Compound, Symmetry, System, Functional, Result, experimental value
titanium monoaluminide, P4/nmm, 2 + 2 superlattice, DFT (PBEsol), calculated band gap 0.00 eV, "TiAl (phase not stated): band gap = 0 eV (metallic, no gap)"
TiAu, P-6m2, 1 + 1 superlattice, EAM (force field), volume 17.9 Å³/atom, TiAu (Pm-3m): volume = 17.23 Å³/atom (diffraction)
MnP-type platinum monosilicide, -, -, rSCAN, calculated band gap 0.00 eV, "band gap = 0 eV (B31, a metal, no gap)"
ordered Ta0.5Nb0.5W2, Cmme, 2 + 2 superlattice, vdW-DF-C09, density of states within about 0.4 eV of the Fermi level 0.495 states/eV per atom, -